First-principles data

Crystal  Space group  Method  Result  experimental value
CsZnPO4  Pnma  r²SCAN+rVV10  mean atomic volume 16.3 Å³ per atom  volume = 16.92 Å³/atom (diffraction)
ZnCrF$_{5}$  C2/c  r²SCAN+U  frequency of the highest optical mode at q = 0 neglecting LO–TO splitting 644 1/cm; relative contribution of the strongest band to the total infrared intensity 30 %; band strength A of the most intense infrared absorption 675 km/mol per formula unit; summed intensity of all IR-active modes per unit volume 26.50 km/mol per Å³; frequency ω of the phonon with the highest infrared intensity 585 1/cm  -